First-principles data

r2SCAN gives Sr2YbSbO6 (space group P21/c) an average volume per atom of 14 Å³/atom.

r2SCAN predicts that KVBr2F (space group Pnma) has an average volume per atom of 25 Å³/atom.

PBE gives Ni4Pt5Al9 (space group P-3m1) an average volume per atom of 14 Å³/atom.

Experiment gives Cs2HfI6 (Fm-3m) a volume of 43.46 Å³/atom (diffraction). vdW-DF-cx predicts that vacancy-ordered double perovskite Cs2HfI6 has an average volume per atom of 42 Å³/atom.

r2SCAN+U predicts that Ac2NiMnO6 (space group R-3) has an average volume per atom of 12 Å³/atom.

r2SCAN+rVV10 predicts that Cs5S2Cl (space group Pna21) has an average volume per atom of 40 Å³/atom.

r2SCAN predicts that SrCaCu2N2 (space group P-4m2) has an average volume per atom of 16 Å³/atom.

r2SCAN predicts that Ba2Pd (space group Pnma) has an average volume per atom of 43 Å³/atom.

r2SCAN gives CoNiAl2 (space group P4/mmm) (no spin) an average volume per atom of 12 Å³/atom.

r2SCAN+rVV10 gives AcICl3 (space group P21) an average volume per atom of 32 Å³/atom.

r2SCAN+U gives Cs13Fe4O17 (space group P1) an average volume per atom of 24 Å³/atom.

Measurements on YBO3 (Cmcm) find a volume of 10.89 Å³/atom (diffraction). r2SCAN0 predicts that vaterite-type YBO3 (space group C2/c) has an average volume per atom of 11 Å³/atom.

r2SCAN predicts that CsMgAs (space group P4/nmm) has an average volume per atom of 31 Å³/atom.

r2SCAN+rVV10 predicts that LuTlPo2 (space group P63/mmc) has an average volume per atom of 35 Å³/atom.

r2SCAN predicts that SrPd (space group Cmcm) has an average volume per atom of 27 Å³/atom.

PBE gives Eu2TiO4 (space group I4/mmm) an average volume per atom of 14 Å³/atom.

r2SCAN+rVV10 gives Ca3(CN2)Te2 (space group C2/m) an average volume per atom of 23 Å³/atom.

Experimentally, CsAgF3 (I4/mcm) has a volume of 17.94 Å³/atom (diffraction). PBE predicts that CsAgF3 perovskite (space group I4/mcm) has an average volume per atom of 19 Å³/atom.

r2SCAN+rVV10 gives Sr2C6(CO3)F2 (space group Amm2) an average volume per atom of 13 Å³/atom.

HSE06 predicts that Ba3Tm2S6 (space group R-3c) has an average volume per atom of 27 Å³/atom.

r2SCAN gives BaCaIrH5 (space group C2/m) an average volume per atom of 14 Å³/atom.

r2SCAN gives ScZrB4 (space group P6/mmm) an average volume per atom of 10 Å³/atom.

r2SCAN predicts that Ga4AsP3 (space group I-42m) has an average volume per atom of 21 Å³/atom.

r2SCAN predicts that K9Pb (space group P-3m1) (no spin) has an average volume per atom of 71 Å³/atom.